First-principles data

| Formula | Space group | Case | Theory | Remark | Result | experimental value |
|---|---|---|---|---|---|---|
| LiAsF6 | R-3 | - | HSE06 | - | computed least direct gap 8.46 eV | - |
| titanium chromium carbide Ti3CrC4 | No. 65 | - | r2SCAN | the magnetic order is undecided | net magnetic moment 0.2 μB/atom | - |
| Sc2O2Te | No. 194 | - | HSE06 | - | computed band gap 0.5 eV | - |
| Sn3Se5 | P-6m2 | - | r²SCAN+rVV10 | - | net magnetic moment 0.0 μB/atom | - |
| hafnium niobium oxide Hf2NbO6 | No. 14 | - | r2SCAN | the magnetic order is undecided | net magnetic moment 0.1 μB/atom | - |
| LiFe2Pt9 intermetallic | No. 123 | - | r2SCAN | - | bulk modulus 230 GPa | - |
| beryllium aluminum oxide BeAl2O4 | No. 227 | compare: structure | PBEsol against the same structure relaxed again | - | energy in PBEsol above the lower structure in its try's report 51 meV per atom | - |
| SiB5C | No. 12 | - | r2SCAN | - | density 2.54 g/cm³; energy above competing phases 107 meV/atom; cohesive energy 6.18 eV/atom | - |
| copper zinc oxide Cu2Zn2O3 | No. 141 | - | r2SCAN | - | volume 13 Å³/atom | - |
| vanadium manganese cobalt silicide V2MnCo3Si2 | No. 224 | - | r2SCAN | - | largest atomic moment 1.14 μB; magnetisation 0.52 T; size of the spin polarisation at Fermi level 100 % | - |
| strontium manganese tungsten oxide Sr2MnWO6 | No. 14 | - | HSE06 | - | volume 13 Å³/atom | volume 12.92 Å³/atom (diffraction) |
| magnesium zirconium tin oxide MgZr2SnO6 | No. 14 | - | r²SCAN+rVV10 | - | formation energy -3.1 eV/atom | - |
| tin oxide Sn3O2 | No. 20 | - | r²SCAN+rVV10 | - | formation energy -1.1 eV/atom | - |
| iron oxide Fe2O3 | No. 12 | - | r²SCAN+U | - | formation energy -1.5 eV/atom | Fe2O3 (hematite, R-3c): formation enthalpy -822.54 kJ/mol (298 K) |
| Ba3Sn3Bi4 intermetallic | No. 160 | - | r2SCAN | - | net magnetic moment 0.0 μB/atom | - |
| Zn2Ti2O5 | P2/m | - | r²SCAN+U | the magnetic order is undecided | net magnetic moment 0.1 μB/atom | - |